{"formula": "GaAl2As3", "sg": "P3m1", "case": "(11-20) surface, 6.0 Å film", "xc": "HSE06@PBE", "VBM depth below vacuum [eV]": 5.6}
{"formula": "monoclinic WMo3SeTe7", "sg": "Pm, #6", "case": "nanosheet, layer count 1", "xc": "vdW-DF-cx", "remark": "doubtful: it includes the strain energy of another functional's geometry", "enthalpy of formation [eV/atom]": -0.1}
{"formula": "rhombohedral BiI3", "case": "nanosheet, layer count 1", "xc": "PBE+D3(BJ)", "electron band mass [m_e]": 0.37}
{"formula": "tetragonal Hf2Ti3N5", "sg": "I4/mmm, #139", "xc": "DFT (PBE)", "D(E) averaged from about 0.4 eV below to about 0.4 eV above EF [states/eV per atom]": 0.378}
{"formula": "In2GaAl2N5", "sg": "Cm", "xc": "DFT (PBEsol)", "density [g/cm^3]": 5.648, "mean nearest-neighbour distance [Å]": 1.945, "unit-cell parameter a [Å]": 10.93, "cell parameter along the b axis [Å]": 3.264, "c-axis length [Å]": 8.037, "interaxial angle β in the conventional cell [°]": 119.8}
{"formula": "tetragonal K2MgH2F2", "sg": "I4/mmm, #139", "case": "(001)-oriented surface, 13.3 Å thick", "xc": "DFT (PBEsol)", "electron affinity [eV]": 0.7}
{"formula": "Cu2NCl", "sg": "C2", "case": "(100) surface, 7.1 Å film", "xc": "DFT (PBEsol)", "workfunction [eV]": 5.5}
{"formula": "monoclinic TaNbAs4", "sg": "Cm, #8", "case": "(010)-oriented surface, 6.7 Å thick", "xc": "HSE06 hybrid DFT", "remark": "doubtful", "workfunction [eV]": 4.8}
{"formula": "HfZrO4", "sg": "P-4m2", "case": "neutral O vacancy (next to 2 Zr), 24-atom cell", "xc": "HSE06@PBE", "calculated largest energy gap near the Fermi level [eV]": 3.714, "calculated occupied-unoccupied gap [eV]": 2.066}
{"formula": "orthorhombic HfSnS4", "sg": "Imma, #74", "case": "(110)-oriented surface, 5.2 Å thick", "xc": "PBE0@PBE", "VBM depth below vacuum [eV]": 7.0}
{"formula": "monoclinic HfO2", "sg": "P2_1/c, #14", "xc": "PW91", "calculated bandgap [eV]": 4.0, "experiment": "band gap = 5.8 eV (monoclinic)"}
{"formula": "wurtzite CdTe", "sg": "P63mc", "xc": "DFT (PBEsol)", "unit-cell parameter a [Å]": 4.585, "c-axis length [Å]": 7.520, "density [g/cm^3]": 5.822, "mean nearest-neighbour distance [Å]": 2.811, "minimum nearest-neighbour distance [Å]": 2.811, "experiment": "a = 4.57, c = 7.47 Å (hexagonal), density = 5.9 g/cm³ (wurtzite, 300 K)"}
{"formula": "orthorhombic CsEuSi4", "sg": "Pmmm, #47", "case": "silicon-site indium (8-fold site), 1 of 16 replaced", "xc": "MACE-MPA-0 (machine-learned potential)", "substitution energy [eV]": 0.2}
{"formula": "hexagonal Ag2O", "sg": "P-3m1, #164", "xc": "MACE-MPA-0 (machine-learned potential)", "volume per atom [Å³ per atom]": 15, "experiment": "Ag2O (Pn-3m): volume = 17.98 Å³/atom (diffraction)"}
{"formula": "Hf2Au", "sg": "I4/mmm", "case": "(001) surface, 5.8 Å film", "xc": "PET-OMat-S (machine-learned potential)", "surface energy γ [J m-2]": 2.4}
{"formula": "hexagonal Ti5Ge3", "sg": "P6_3/mcm, #193", "case": "neutral titanium self-interstitial, 32-site supercell", "xc": "optB88-vdW", "D(E) averaged from about 0.4 eV below to about 0.4 eV above EF [states/eV per atom]": 0.779}
{"formula": "wurtzite-derived MgGeN2", "case": "(100)-oriented surface, 5.5 Å thick", "xc": "HSE06@PBE", "VBM depth below vacuum [eV]": 5.8}
{"formula": "MoSSe", "case": "sheet", "xc": "DFT (PBE)", "remark": "doubtful", "electron affinity [eV]": 3.7}
{"formula": "monoclinic GeSi2", "sg": "C2/m, #12", "case": "(001)-oriented surface, 11.5 Å layer with hydrogen surface passivation", "xc": "DFT (PBE)", "electron affinity [eV]": 3.6}
{"formula": "trigonal CdHgBeTe3", "sg": "P3m1, #156", "case": "(11-20)-oriented surface, 6.7 Å thick", "xc": "DFT (PBE)", "surface energy γ [J m-2]": 0.1}
{"formula": "monoclinic TiTaSi4", "sg": "P2_1/m, #11", "xc": "DFT-LDA", "D(E) averaged from about 0.4 eV below to about 0.4 eV above EF [states/eV per atom]": 0.409}
{"formula": "trigonal SiGe", "sg": "P3m1, #156", "xc": "DFT (PBEsol)", "unit-cell parameter a [Å]": 3.920, "c-axis length [Å]": 25.74}
{"formula": "α-GeTe", "sg": "R3m", "case": "(11-20) surface, 6.3 Å film", "xc": "DFT (PBEsol)", "electron affinity [eV]": 4.4, "experiment": "GeTe (R3m): electron affinity = 4.2 eV (2e+20 carriers per cm³, from Al-Al2O3-GeTe junction, tunnelling)"}
{"formula": "SbAs", "sg": "R3m", "xc": "r2SCAN meta-GGA", "D(E) averaged from about 0.2 eV below to about 0.2 eV above EF [states/eV per atom]": 0.073}
{"formula": "TiWO4", "sg": "Pc", "xc": "LAK", "D(E) averaged from about 0.4 eV below to about 0.4 eV above EF [states/eV per atom]": 0.442}
{"formula": "cristobalite-type BPO4", "sg": "I-4, #82", "case": "neutral phosphorus-on-boron antisite, 30-atom supercell, referenced to the pure elements", "xc": "DFT (PBEsol)", "energy of formation [eV]": 5.2}
{"formula": "ZrMoTe8", "sg": "P422", "case": "(100) surface, 6.5 Å film", "xc": "DFT (PBEsol)", "workfunction [eV]": 4.7}
{"formula": "tetragonal IrCo2NiAl4", "sg": "P4/mmm, #123", "case": "nickel-site iron, 1 of 4 replaced", "xc": "DFT-LDA", "remark": "doubtful: it includes the strain energy of another functional's geometry", "substitution energy [eV]": 0.4}
{"formula": "orthorhombic HfPtSi2", "sg": "Pmc2_1, #26", "case": "(010)-oriented surface, 13.6 Å thick", "xc": "DFT-LDA", "remark": "doubtful: it includes the strain energy of another functional's geometry", "surface energy γ [J m-2]": 2.9}
{"formula": "orthorhombic AlNbO4", "sg": "Cmc2_1, #36", "xc": "r2SCAN meta-GGA", "remark": "doubtful", "mh* (harmonic average over directions) [m_e]": 1.387}
{"formula": "Al5BP6", "sg": "Cm", "case": "neutral H interstitial, 36-atom cell", "xc": "r²SCAN0", "remark": "doubtful", "calculated largest energy gap near the Fermi level [eV]": 2.306}
{"formula": "stibnite Sb2S3", "sg": "Pnma, #62", "case": "nanosheet, layer count 1", "xc": "DFT-LDA", "VBM depth below vacuum [eV]": 5.6}